DFT results

Task: estimate the PET-OMAD-S (machine-learned potential) result for TaNi2 (I4/mmm) (at 3 GPa).
Answer: average volume per atom 12.6 Å3/atom
In the lab, TaNi2 (I4/mmm) at ambient pressure shows a volume of 13.23 Å³/atom (diffraction).

Task: estimate the DFT (PBEsol) result for In3GaO6 (R32) (+0.75% biaxial strain in the (10-10) plane).
Answer: energy difference ΔE with respect to the unstrained lattice 0.914 meV atom⁻¹ and ⟨σ∥⟩ (tension positive) 1.924 GPa

Task: estimate the r2SCAN+rVV10 result for Bi2Pd (I4/mmm).
Answer: average volume per atom 24.6 Å3/atom
When it is measured, the volume is 24.46 Å³/atom (diffraction).

Task: estimate the rigid-ion Morse (force field) result for Ca2TiSiO6 (No. 123) (uniaxially strained by -0.5% along [110]).
Answer: average volume per atom 10.5 Å3/atom
When unstrained Ca2TiSiO6 (Fm-3m) is measured, the volume is 10.17 Å³/atom (diffraction).

Task: estimate the DFT (PBEsol) result for PtNiGe3 (P3m1).
Answer: DOS within ~0.2 eV of EF 0.485 states/eV per atom

Q: What does AM05 give for pyrochlore Pb2Ta2O7 (Fd-3m) (at 3 GPa)?
A: The average volume per atom is 13.7 Å3/atom.

Q: What does MACE-MPA-0 (machine-learned potential) give for Mg4Zn3O7 (No. 160)?
A: The Debye temperature derived from elastic moduli is 633.5 K.

Task: estimate the DFT (PBEsol) result for Sr2ScBiO6 (No. 15) (using the Sr2ScTaO6 cell parameters).
Answer: ⟨dNN⟩ 2.136 Å and mean Bi-site bond distance (CN = 6) 2.062 Å